[r2SCANh] Li4MgMnN4 (I-42m): ΔE_f = -0.4 eV atom⁻¹
[HSE06] PtS (I4/mmm): V/N = 22 A^3/atom; vs observed: PtS (P42/mmc): volume = 18.36 Å³/atom (diffraction)